Computed values

At the SevenNet-0 (machine-learned potential) level, TiCaH₅ (Imma) (remark: doubtful: it relaxed to a cell whose proportions differ from the given one's by over 8%) shows a frequency of the lowest Γ-point optical mode (negative values denote imaginary frequencies) of -349.0 1/cm.

When C6H6BIO2 (P-1) at ambient pressure is measured, the volume is 12.37 Å³/atom (193 K, diffraction). At the r2SCAN+D3(BJ) level, C₆H₆BIO₂ (P-1) (external pressure of 1.5 GPa) shows a volume of 10.6 Å3/atom.

According to r²SCAN, CdMg₃O₄ (R-3m) (remark: doubtful) has a hole conductivity effective mass (directional harmonic mean) of 1.037 m₀.

According to HSE12s, Sc3AsSeS (Imm2) (-1.5% biaxial strain in the (001) plane) has an electronic density of states near the Fermi level (within about 0.2 eV) of 0.351 states/eV per atom.

According to rev-vdW-DF2, TiSnPtTe6 (Cm) (-3.6% biaxial strain in the (010) plane) has a volume of 27.0 Å3/atom.

At the LDA level, Ga₃ZnTi₂ (Cmmm) (ε_[100] = -1.5%, uniaxial) shows an electronic density of states near the Fermi level (within about 0.2 eV) of 0.459 states/eV per atom.

Experimentally, C28H16N2 (C2/c) at ambient pressure has a volume of 10.38 Å³/atom (190 K, diffraction). At the MACE-MPA-0+D3(BJ) (machine-learned potential) level, C₂₈H₁₆N₂ (C2/c) (external pressure of 6 GPa) (remark: doubtful: it relaxed to a cell whose proportions differ from the given one's by over 8%) shows a volume of 8.5 Å3/atom.

At the PET-OMat-S (machine-learned potential) level, Cu₂NiLa (R3m) shows a single-crystal elastic constant C44 of 16.61 GPa, a polycrystalline Poisson's ratio ν (Hill average) of 0.353, a polycrystalline longitudinal sound velocity of 3.892 km/s, an aggregate shear-wave velocity VS of 1.857 km/s and a Debye temperature from elastic constants of 236.6 K.

At the PBEsol level, InIrS₄ (P2/m) shows a bulk modulus B of 73 GPa.

At the PBEsol level, SnNd₂LaO (P4/mmm) ((001) biaxial strain, ε = +1%) (remark: doubtful: the cells may be in different spin or electronic states, so their differences needn't come from the stated change) shows an electronic density of states near the Fermi level (within about 0.2 eV) of 3.401 states/eV per atom, a DOS spin polarization near EF of 87.78 %, a largest on-site spin moment of 3.287 μB and a strain energy per atom of 2.208 meV/atom.

At the HSE06 level, Nb2MoGe2 (P4/mbm) shows a single-crystal elastic constant C33 of 287.4 GPa, a single-crystal elastic constant C44 of 141.0 GPa, a polycrystalline Poisson's ratio ν (Hill average) of 0.271, a polycrystalline longitudinal sound velocity of 6.351 km/s, an aggregate shear-wave velocity VS of 3.560 km/s and a Debye temperature from elastic constants of 468.0 K.

According to B3PW91, NbK₂FrO₄ (I-42m) has a calculated electronic band gap of 5.50 eV.

Measurements on unstrained Pd3Co (phase not stated) find an ordered moment of 2 μB (for Co, neutron diffraction). At the PBEsol level, Pd₃Co (P4/nmm) (lattice fixed to that of CoNi₃) shows a single-crystal elastic constant C13 of 602.5 GPa, a single-crystal elastic constant C33 of 829.1 GPa, a single-crystal elastic constant C44 of 259.4 GPa, a largest on-site spin moment of 1.460 μB, a polycrystalline Poisson's ratio ν (Hill average) of 0.376 and a polycrystalline longitudinal sound velocity of 7.915 km/s.

At the r2SCAN+rVV10 level, CO2 (Pbcn) (at 4.5 GPa) (remark: doubtful) shows a hole conductivity effective mass (directional harmonic mean) of 2.058 m₀.

According to WC+SOC, IrCr (P4/mmm) (lattice fixed to that of VIr) has an electronic density of states near the Fermi level (within about 0.2 eV) of 1.098 states/eV per atom, a mean Fermi speed of 3.600 10⁵ m/s and a largest on-site spin moment of 0.001 μB.

As measured, Ne (solid, Fm-3m) at ambient pressure has a band gap of 21.3 eV. According to PBEsol0, neon (Fm-3m) (external pressure of 4 GPa) has a calculated lowest direct band-gap energy E_dir of 16.23 eV.

According to r²SCAN, Cu₅Ag₃ (P2/m) ((001) biaxial strain, ε = +1.5%) has a unit-cell edge length a of 5.512 Å, a cell parameter along the b axis of 2.773 Å, a c-axis length of 7.290 Å, a density of 9.560 g cm⁻³, an average nearest-neighbor distance of 2.620 Å and a shortest center-to-vertex distance in the Ag coordination polyhedron of 2.603 Å.

At the LDA level, C₈H₂₈F₆N₂O₄V₂ (P-1) (external pressure of 0.5 GPa) shows a net magnetic moment μ of 0.04 μB per atom.

According to HSE06, Nb4Mo2Si3Ge (Cm) has a calculated electronic band gap of 0.00 eV.

At the PBEsol level, Pt₅Mo (P-62m) shows a density of 19.81 g cm⁻³, an average nearest-neighbor distance of 2.739 Å, a unit-cell edge length a of 4.778 Å, a c-axis length of 4.543 Å and a mean Pt-site bond distance (CN = 12) of 2.768 Å.

According to MS-PBEl, MoNb₂O₈ (Cmm2) has a volume of 14.3 Å3/atom.

According to rev-vdW-DF2, SnC₂N₂Se₂ (P-1) (lattice fixed to that of SnC₂N₂S₂) (remark: doubtful) has a hole conductivity effective mass (directional harmonic mean) of 0.578 m₀.

At the HSE06 level, Ti₄MoN₅ (I4/mmm) shows a volume of 9.4 Å3/atom.

According to LDA, LaCo (P63/mmc) (-1% biaxial strain in the (0001) plane) (remark: doubtful: the run may have ended in a false, metastable or unconverged electronic or spin state) has a net magnetic moment μ of 0.00 μB per atom.

At the PET-MAD-S 1.6 (machine-learned potential) level, Ag₂BaSi (P6₃/mmc) shows a bulk modulus B of 46 GPa.

At the PBEsol level, SnAu₂Sb (Fd-3m) (remark: doubtful: the k-mesh, or the interpolation on it, may be too coarse) shows an electronic density of states near the Fermi level (within about 0.4 eV) of 0.413 states/eV per atom.

According to r²SCAN, Y2GaAl4Si (Amm2) has a unit-cell edge length a of 4.553 Å, a cell parameter along the b axis of 6.110 Å, a c-axis length of 10.93 Å, a density of 4.189 g cm⁻³, an average nearest-neighbor distance of 2.743 Å and a shortest center-to-vertex distance in the Al coordination polyhedron of 2.593 Å.

At the PBEsol level, Al₄NiAg₂ (R-3m) shows a single-crystal elastic constant C33 of 195.8 GPa, a single-crystal elastic constant C44 of 34.21 GPa, a polycrystalline Poisson's ratio ν (Hill average) of 0.361, a polycrystalline longitudinal sound velocity of 5.268 km/s, an aggregate shear-wave velocity VS of 2.455 km/s and a Debye temperature from elastic constants of 328.8 K.

At the PBEsol level, SrFeSn2Ge (I4mm) shows a formation energy of -0.31 eV per atom.

At the MACE-MPA-0 (machine-learned potential) level, NbTaLa₂N₄O₂ (Pm) shows a volume of 13.7 Å3/atom.

According to HSE06+D3, CAl4Cl6O (R3m) has a calculated lowest direct band-gap energy E_dir of 3.438 eV.

At the HISS level, MgVN2 (R-3m) (spins alternating (10-11) planes) shows a net magnetic moment μ of 0.00 μB per atom.